GGA-PBEsol run on InScO3 (space group #161) finished: calculated minimum vertical band gap = 2.817 eV
GGA-PBE run on WS2 (space group #194), uniaxial strain ε = -0.75% along [1-100] finished: directionally averaged hole effective mass (harmonic mean) = 0.631 m₀ [observed: WS2 (single layer, P63/mmc): hole mass 0.4 m_e (monolayer, film, 110 K, ARPES)]
GGA-PBE run on Sn5Ge5Si2 (space group #8) finished: lattice constant a = 18.71 angstrom, b-axis length = 4.271 angstrom, c lattice constant = 8.651 angstrom, density ρ = 5.001 g/cc, avg. NN distance rNN = 2.549 angstrom, lattice angle β of the conventional cell = 103.3 degrees
GGA-PBE run on GdH3O3 (space group P63/m), -0.5% biaxial strain in the (0001) plane finished: perpendicular strain ε⊥ along the (0001) normal = 0.351 %
LDA (VWN) run on B2 CoAl, uniaxial strain ε = -1% along [111] finished: DOS within ~0.2 eV of EF = 0.455 states/eV per atom, mean carrier speed at the Fermi energy = 3.142 10⁵ m/s
Stillinger-Weber (force field) run on Cd6S2Se3Te (space group P3m1) finished: C44 = 28.77 GPa, VRH Poisson's ratio = 0.259, isotropic aggregate VP = 4.125 km/s, transverse wave speed cT in a polycrystalline solid = 2.354 km/s, Debye characteristic temperature from elastic data = 257.6 K
GGA-PBEsol run on ZrMo2O8, sheet, +0.8% uniaxial strain in its plane, at right angles to a shortest lattice vector finished: avg. NN distance rNN = 1.782 angstrom, distance between the outermost atomic planes = 6.904 angstrom, min. Mo–1NN distance = 1.685 angstrom, maximum first-shell Mo–neighbour separation r_max = 1.799 angstrom, in-plane lateral strain = -0.256 %
r²SCAN run on SnSi3O8 (space group Pmm2) finished: calculated band-gap energy = 3.87 eV
MACE-MPA-0 (machine-learned potential) run on Zr2AlBiTe2 (space group #115) finished: enthalpy of formation = -0.63 eV/atom
GGA-PBEsol run on ordered InP0.75As0.25 (space group #160), ε_biax = -1% in the (0001) plane finished: lattice constant a = 4.152 angstrom, c lattice constant = 41.35 angstrom, density ρ = 5.061 g/cc, avg. NN distance rNN = 2.548 angstrom, min. As–1NN distance = 2.586 angstrom, maximum first-shell As–neighbour separation r_max = 2.626 angstrom
GFN1-xTB (tight binding) run on GeSi3C3Sn (space group P3m1) finished: K0 = 140 GPa
PW91 run on cubic GaAs, (001) biaxial strain, ε∥ = -2.4%, ε⊥ = 0 finished: conduction-band effective mass = 0.02 m₀ [observed: unstrained GaAs (cubic, F-43m): electron mass 0.067 m_e (300 K)]
LDA run on Ni4SiPd3 (space group #6), AFM stacking of FM (010) layers finished: DOS within ~0.2 eV of EF = 1.295 states/eV per atom, highest spin magnetic moment among all atomic sites = 0.000 μB
PW91 run on PbBi2TiO6 (space group R3) (remark: doubtful) finished: conduction-band effective mass = 0.85 m₀
GGA-PBEsol run on GeSiN2O (space group #8), ε_biax = -1.5% in the (100) plane finished: lowest q = 0 optical phonon frequency ν_opt (minus sign if imaginary) = 210.1 cm⁻¹, ε∞ (isotropic average) = 3.742, mean long-wavelength refractive index = 1.934
MACE-MPA-0 (machine-learned potential) run on Mn3Ni (space group #221) (remark: without LO-TO splitting) finished: maximum zone-center phonon frequency (no LO-TO splitting) = 255 cm⁻¹